Calculated properties

| Compound | Space group | System | lab value | Theory | Result |
|---|---|---|---|---|---|
| Sr4MnPdO6 | C2/m | - | - | DFT-r2SCAN | density of states within about 0.4 eV of the Fermi level 0.134 states/eV per atom; spin polarisation near the Fermi level -11.43 %; highest zone-centre vibration of the computed cell 607.4 cm⁻¹; largest spin moment on one atom 3.085 μB |
| FeCoSi2 | C2/m | - | - | DFT-PBEsol | density of states within about 0.4 eV of the Fermi level 0.556 states/eV per atom; spin polarisation near the Fermi level 35.50 %; highest zone-centre vibration of the computed cell 378.6 cm⁻¹; largest spin moment on one atom 0.541 μB |
| Ta2Nb3WC4 | Pm | - | - | DFT-PBEsol | density of states within about 0.4 eV of the Fermi level 0.447 states/eV per atom; shear modulus (Hill average) 143.4 GPa; Young's modulus (Hill average) 368.1 GPa; highest zone-centre vibration of the computed cell 665.5 cm⁻¹; energy of mixing from TaNb2C2 and TaW2C2 in the R-3m structure -1.785 meV/atom; Poisson's ratio (Hill average) 0.284 |
| VSn | I4/mmm | - | - | DFT-r2SCAN | density of states within about 0.4 eV of the Fermi level 0.694 states/eV per atom |
| CoRh3O8 | No. 166 | - | - | vdW-DF-cx | density of states within about 0.4 eV of the Fermi level 0.866 states/eV per atom; spin polarisation near the Fermi level -12.74 %; largest spin moment on one atom 0.554 μB |
| Ti6PdPt | No. 200 | - | - | HISS | density of states within about 0.4 eV of the Fermi level 0.766 states/eV per atom; shear modulus (Hill average) 45.07 GPa; Young's modulus (Hill average) 124.2 GPa; energy of mixing from Ti3Pt and Ti3Pd in the Pm-3n structure 0.975 meV/atom; Poisson's ratio (Hill average) 0.378; longitudinal speed of sound in a polycrystal 5.445 km/s |
| La2Fe2Si2C | No. 12 | - | - | DFT (LDA) | density of states within about 0.4 eV of the Fermi level 0.558 states/eV per atom |
| ordered Mg0.6Cd0.4 | No. 12 | - | - | rMS-RPBEl | density of states within about 0.4 eV of the Fermi level 0.341 states/eV per atom |
| Ti2Mo2SSe7 | No. 156 | - | - | rVV10 | density of states within about 0.4 eV of the Fermi level 0.326 states/eV per atom; shear modulus (Hill average) 22.12 GPa; Young's modulus (Hill average) 57.15 GPa; elastic constant C11 137.4 GPa; elastic constant C12 46.74 GPa; elastic constant C13 13.46 GPa |
| Sr3Ca3Ag4Zn2 | C2/m | - | - | DFT-r2SCAN | density of states within about 0.4 eV of the Fermi level 0.704 states/eV per atom; highest zone-centre vibration of the computed cell 159.5 cm⁻¹; energy of mixing from Ca3Ag2Zn and Sr3Ag2Zn in the Cmmm structure 18.14 meV/atom |
| Li3HfZr2Se6 | No. 162 | - | - | rSCAN | density of states within about 0.4 eV of the Fermi level 0.396 states/eV per atom |
| Ta2PtAl3 | No. 194 | in the Ta2NiAl3 lattice | - | rev-vdW-DF2 | density of states within about 0.4 eV of the Fermi level 0.356 states/eV per atom |
| ordered In0.8Al0.2Bi | No. 82 | - | - | DFT-r2SCAN | density of states within about 0.4 eV of the Fermi level 0.071 states/eV per atom |
| TiAlCo2 | No. 123 | - | TiAlCo2 (Fm-3m): ordered moment 0.35 μB (for Co) | AM05 | density of states within about 0.4 eV of the Fermi level 0.736 states/eV per atom; spin polarisation near the Fermi level 12.96 %; largest spin moment on one atom 0.389 μB |
| Pd3TeSe | R3 | - | - | DFT-HSE06 | density of states within about 0.4 eV of the Fermi level 0.285 states/eV per atom; highest zone-centre vibration of the computed cell 211.6 cm⁻¹; energy of mixing from Pd3Te2 and Pd3Se2 in the R32 structure -1.779 meV/atom |
| Sc2GeSe | No. 12 | - | - | LAK | density of states within about 0.4 eV of the Fermi level 0.198 states/eV per atom |